r2SCAN meta-GGA predicts that Mg3Pd2Ag3 (P-62m, #189) has a V/N of 17.1 Å3/atom.
PBEsol+DMFT gives HfPdGa2 (P4/mmm, #123) a largest persistent d-electron local moment in the paramagnet of 0.029 μB, a largest instantaneous d-electron local moment of 0.805 μB and a quasiparticle mass enhancement of 1.013.
HSE06+D3(BJ) predicts that monoclinic arsenic triselenide (P2_1/c, #14) has a V/N of 23.8 Å3/atom. Experiment gives it a volume of 25.93 Å³/atom (diffraction).
r2SCAN meta-GGA predicts that hcp ruthenium (P6_3/mmc, #194) has a cell parameter a of 2.701 Å, a cell length c of 4.269 Å, a mass density of 12.44 g/cm³, an avg. NN distance rNN of 2.643 Å, a minimum first-shell coordination distance d_min of Ru of 2.643 Å and a longest center-to-vertex distance in the Ru coordination polyhedron of 2.701 Å. In the lab, Ru (P63/mmc) shows a = 2.704, c = 4.281 Å (293 K) and a density of 12.1 g/cm³ (hexagonal, 293 K).